1. hexagonal TaMoN₂ in P-6m2, neutral Ta-on-Mo antisite defect (Ta_Mo), 36-atom simulation cell: PBEsol mean density of states in a window of roughly ±0.4 eV centred on EF 0.399 states/eV per atom
2. orthorhombic ordered In₀.₂₅Al₀.₇₅As in Amm2: HSE06@PBE theoretical bandgap energy 1.86 eV
3. cubic LaAlO3 in Pm-3m: PBEsol atomic volume 10.7 Å³/atom [lab value: volume 11.08 Å³/atom (diffraction)]
4. hexagonal ordered Mo₀.₅W₀.₅Se₂ in P-6m2, Se-site Bi (Bi_Se) (next to 3 Mo), 1 in every 16 substituted: LDA (remark: doubtful) total spin magnetic moment of the cell 0.001 μB, largest local magnetic moment (spin contribution) 0.000 μB
5. W4S3O5 in Cm, sheet, 1 layer: optB88-vdW (remark: doubtful) E_vac − E_VBM 5.41 eV
6. wurtzite GaP in P63mc, (10-10) surface, 10.0 Å film: PBEsol E_vac − E_VBM 5.23 eV [lab value: GaP (F-43m): ionisation energy 6.01 eV]
7. γ-indium(III) selenide, In-site Zn (Zn_In) (5-fold site), 1 in every 12 substituted: PBEsol (remark: doubtful: the cells may differ in a second way, such as a distortion that only some of them made, so their differences needn't come from the stated change) mean dopant–neighbour distance over the 5 closest atoms 2.666 Å
8. monoclinic GaAlO3 in C2/m, (100) surface, 17.7 Å film: PBE+D3 (remark: doubtful: it includes the strain energy of another functional's geometry) γ_surf 0.70 J/m^2